DFT results

Within DFT-HSE06, monoclinic In$_{2}$Ga$_{2}$S$_{5}$Se (space group C2, monoclinic) (-1.5% uniaxial deformation along [100]) is found to have a lattice constant a of 11.00 Å, a lattice constant b of 6.483 Å, a lattice constant c of 6.885 Å, a density of 4.912 g/cm³, a mean distance to the nearest neighbour of 2.473 Å and a shortest distance from In to its first shell of neighbours of 2.511 Å.

Within EAM (force field), 2H-silver ([11$\bar{2}$0], [0001] shear strain component = +1.5%) is found to have an energy relative to the unstrained cell of 0.358 meV/atom and a shear stress of 0.440 GPa.

Within AM05, tetragonal Zn-Co-Al compound ZnCo$_{3}$Al$_{2}$ (space group P4/mmm, tetragonal) is found to have a density of states within about 0.2 eV of the Fermi level of 0.379 states/eV per atom.

Within DFT-PBEsol, Ge4Si (space group I4/mmm) is found to have a calculated band gap of 0.00 eV. Measurements on Ge0.8Si0.2 (diamond, random alloy, Fd-3m) find a band gap of 0.85 eV (300 K).

Within DFT-PBEsol, Pd2Si (space group Fm-3m) is found to have a formation energy of -0.66 eV per atom. Measurements on Pd2Si (P-62m) find a formation enthalpy of -240.2 kJ/mol, or -0.8297 eV/atom.

Within DFT-PBEsol, hexagonal La-Ag-Cu-Al compound LaAgCuAl$_{3}$ (space group P$\bar{6}$m2, hexagonal) (constrained to the LaAgCuZn$_{3}$ lattice) is found to have a calculated band gap of 0.00 eV.

L12 VCo$_{3}$ was studied in DFT-HSE06, where its density of states within about 0.4 eV of the Fermi level equals 0.358 states/eV per atom.

monoclinic Ba-Sr-Sn compound Ba$_{3}$Sr$_{5}$Sn$_{16}$ (space group Pm, monoclinic) was studied in DFT-r2SCAN, where its bulk modulus equals 22 GPa.

Within BLYP+D3, trigonal strontium indium phosphide SrInP (space group P3m1, trigonal) is found to have a lowest optical phonon at the zone centre (negative if imaginary) of 96.61 cm⁻¹.

trigonal Ti$_{3}$S$_{2}$Te$_{4}$ (space group P3m1, trigonal) was studied in vdW-DF3-opt2, where its volume equals 24.3 Å³ per atom.

tetragonal YCo$_{2}$BGe (space group I4mm, tetragonal) was studied in MACE-MPA-0 (machine-learned potential), where its elastic constant C44 equals 82.25 GPa, its Poisson's ratio (Hill average) equals 0.249, its longitudinal speed of sound in a polycrystal equals 5.502 km/s, its transverse speed of sound in a polycrystal equals 3.182 km/s and its elastic Debye temperature equals 439.1 K.

Within DFT-PBEsol, tetragonal lithium scandate (space group I$\bar{4}$2d, tetragonal) is found to have a formation energy of -2.88 eV per atom.